Computed values

Vashishta (force field) predicts that SiO2 (C2221) has a mean atomic volume of 14.4 Å^3/atom. In the lab, it shows a volume of 15.08 Å³/atom (diffraction).
optB88-vdW predicts that mercury at the aluminum position (next to 8 Al and 4 Ga) in ordered Ga0.25Al0.75 (Cmmm) (1 in 24) (remark: doubtful: it includes the strain energy of another functional's geometry) has a substitution energy of -0.02 eV.